{"compound": "wurtzite magnesium telluride", "system": "-0.5% biaxial strain in the (0001) plane", "method": "PBE", "mean atomic volume [Å3/atom]": 34.3, "expt.": "unstrained MgTe (P63mc): volume 33.00 Å³/atom (diffraction)"}
{"compound": "rock-salt gallium nitride", "space_group": "Fm-3m", "method": "PBE", "mean atomic volume [Å3/atom]": 9.7, "expt.": "GaN (P63mc): volume 11.52 Å³/atom (diffraction)"}